Calculated properties

(001) MgC2 surface in I4/mmm, 16.9 Å thin film | HSE06@PBE | ionization potential (IP): 7.59 eV
(110) D03 Fe3Si surface, 5.9 Å thin film | DFT-PBE | net spin moment: 1.55 μ_B/atom
ordered W0.5Mo0.5N in P3m1, neutral N vacancy (site 3 of 4), 32-atom supercell, referenced to the pure elements | DFT (r2SCAN) (remark: doubtful: it includes the strain energy of another functional's geometry) | formation energy: 1.49 eV
LaMnSi in P4/nmm | DFT-PBE | net spin moment: 0.62 μ_B/atom [expt.: saturation moment per atom 0.08 μB (PbFCl type)]
Cu3Au-type Pd3Sn | DFT-PBE | lattice parameter a: 4.039 angstrom [expt.: a = 3.978 Å (ordered Cu3Au type)]
Al2InGaTeSe3 in Cm, sheet, 1 layer | HSE06@PBE | calculated band gap Eg: 2.50 eV
(100) SrBr2 surface in Pnma, 17.3 Å thin film | HSE06@PBE | calculated direct band gap: 5.528 eV
chalcopyrite CuAlSe2 in I-42d, (110) surface, 3.9 Å film | DFT-PBEsol | E_vac − E_CBM: 3.39 eV
Ba2SrHf2TiO9 in Cmmm | MACE-MPA-0 (machine-learned potential) | θD^el: 504.7 K
Sc2GaAl3N6 in Cm | DFT-PBE | calculated largest energy gap near the Fermi level: 3.172 eV | calculated HOMO-LUMO energy gap ΔEHL: 3.172 eV
(001) GeSiN2O surface in P2_1, 9.6 Å thin film | r2SCAN+D3(BJ)-ATM | surface energy γ: 1.80 J/m^2
VCrMo2N4 in P-3m1 | SevenNet-0 (machine-learned potential) | formation energy: -0.67 eV atom⁻¹
InAl2Sb3 in P1, neutral antisite Al on the In sublattice (site 2 of 2), 24 atoms/cell | HSE03 | calculated largest energy gap near the Fermi level: 1.421 eV | calculated HOMO-LUMO energy gap ΔEHL: 1.421 eV
PdNiAl3 in P3m1, neutral native Al interstitial, 30 atoms/cell | DFT (r2SCAN) | average DOS within approximately ±0.4 eV of the Fermi level: 0.215 states/eV per atom
SnSiO4 in P2, Sb substituting for Sn (site 2 of 2), 1 in 6 | DFT (LDA) | calculated largest energy gap near the Fermi level: 1.438 eV | calculated HOMO-LUMO energy gap ΔEHL: 0.000 eV
Ge4BiSb3Te10 in Pm | PET-OMat-S (machine-learned potential) | formation energy: -0.09 eV atom⁻¹
pre-perovskite PbTiO3, Bi dopant on a Pb site, 1-in-8 replacement | DFT-PBE (remark: doubtful) | net spin magnetic moment per cell: 0.333 Bohr magnetons | largest local spin magnetic moment μ_spin: 0.032 Bohr magnetons
Zr3Cu2Zn in Fd-3m, neutral O at an interstitial site, 24-atom supercell, referenced to the pure elements | DFT-PBEsol | formation energy: -6.39 eV
PdCoO2 delafossite, Fe dopant on a Co site, doped with 25% iron | DFT (LDA) | average DOS within approximately ±0.4 eV of the Fermi level: 0.464 states/eV per atom | spin polarization ratio near the Fermi energy: -35.16 % | largest local spin magnetic moment μ_spin: 0.861 Bohr magnetons
HfN in P63/mmc | AM05 | calculated band gap Eg: 0.00 eV [expt.: HfN (Fm-3m): band gap 0 eV (a metal, no gap)]
TiSi, (010) film, about 10 Å thick, with Zr for the outermost Ti | WC | average DOS within approximately ±0.2 eV of the Fermi level: 0.668 states/eV per atom
PtS2 in P-3m1, 2D sheet, 4-layer | hybrid DFT (HSE06) | calculated band gap Eg: 0.91 eV [expt.: PtS2 (1T layered, P-3m1): band gap 1.03 eV (few layers, film, 3.8 nm, 77 K, STS)]
ceria (CeO2), (111) surface, 6.3 Å thin film | revPBE+D3(BJ) | E_vac − E_CBM: 4.79 eV [expt.: CeO2 (Fm-3m): electron affinity 4 eV (from conduction band minimum versus vacuum)]
Pt3Ge2 in Cmcm | DFT-PBE | volume: 16.7 Å³/atom [expt.: Pt3Ge2 (Pnma): volume 15.83 Å³/atom (diffraction)]